Computed values

Q: What does DFT-PBE give for tetragonal Sr2HfSnO6 in P4/mmm, tetragonal (remark: doubtful: it includes the strain energy of another functional's geometry)?
A: The formation energy is -2.8 eV per atom.

Task: estimate the DFT (LDA) result for a 2D sheet of Sb2SSeTe (remark: doubtful).
Answer: ionization energy 5.9 eV

Task: estimate the PET-MAD-S 1.6 (machine-learned potential) result for trigonal CdZnTe2 in P3m1, trigonal.
Answer: volume 32 Å³ per atom

Task: estimate the DFT-PBE result for Ag9InSn2 in P-6m2 (+2.4% biaxial strain in the (11-20) plane).
Answer: lattice constant a 3.131 Å, lattice constant c 29.50 Å, density 9.010 g/cm³, mean distance to the nearest neighbour 2.947 Å, shortest distance from Ag to its first shell of neighbours 2.923 Å and longest distance from Ag to its first shell of neighbours 3.193 Å

Task: estimate the AM05 result for orthorhombic In3GaAlP5 in Imm2, orthorhombic (under +3.6% shear between [100] and [010]).
Answer: hole mass (harmonic mean over directions) 0.200 m_e

Task: estimate the PET-OMAD-S+D3(BJ) (machine-learned potential) result for trigonal WMo3S4Se4 in P3m1, trigonal (under +5.4% shear between [11-20] and [1-100]).
Answer: energy relative to the unstrained cell 12.97 meV/atom and shear stress 4.447 GPa

Task: estimate the r²SCAN+D4 result for hexagonal GaAl2BN4 in P-6m2, hexagonal (under an applied pressure of 3 GPa).
Answer: calculated smallest direct gap 2.270 eV

Q: What does rev-vdW-DF2 give for tetragonal TaVO5 in I4mm, tetragonal (under an applied pressure of 8 GPa)?
A: The volume is 16 Å³ per atom.
Experiment gives TaVO5 (Pnma) at ambient pressure a volume of 16.19 Å³/atom (diffraction).

Q: What does DFT (LDA) give for monoclinic InGa5N6 in Cm, monoclinic (biaxial ε∥ = -1.5%, (001) plane)?
A: The volume is 12 Å³ per atom.

Task: estimate the RPBE result for trigonal MgZn2O3 in P3m1, trigonal.
Answer: volume 13 Å³ per atom

Task: estimate the DFT-PBE result for hexagonal ZrMoCS in P-6m2, hexagonal.
Answer: volume 14 Å³ per atom

Task: estimate the DFT-PBE result for monoclinic InGaAl5As7 in Cm, monoclinic (uniaxial strain ε = +1% along [010]).
Answer: lattice constant a 17.78 Å, lattice constant b 4.140 Å, lattice constant c 10.02 Å, density 4.092 g/cm³, mean distance to the nearest neighbour 2.493 Å and shortest distance from Al to its first shell of neighbours 2.467 Å

Task: estimate the PBE+U result for monoclinic NaV11O17 in Cm, monoclinic.
Answer: lattice constant a 10.50 Å, lattice constant b 6.061 Å, lattice constant c 12.55 Å and β of the conventional cell 104.3 °

Q: What does r²SCAN+rVV10 give for LuPd3 in Pm-3m?
A: The volume is 16 Å³ per atom.
In the lab, LuPd3 (Pm-3m) shows a volume of 16.35 Å³/atom (diffraction).

Task: estimate the DFT-PBE result for orthorhombic SnCaHf2O6 in Amm2, orthorhombic.
Answer: hole mass (harmonic mean over directions) 1.560 m_e

Q: What does DFT-PBEsol give for tetragonal TiWNi2 in P4/mmm, tetragonal?
A: The density of states within about 0.2 eV of the Fermi level is 0.946 states/eV per atom, the mean Fermi velocity is 2.941 10⁵ m/s and the spin polarisation near the Fermi level is 0.21 %.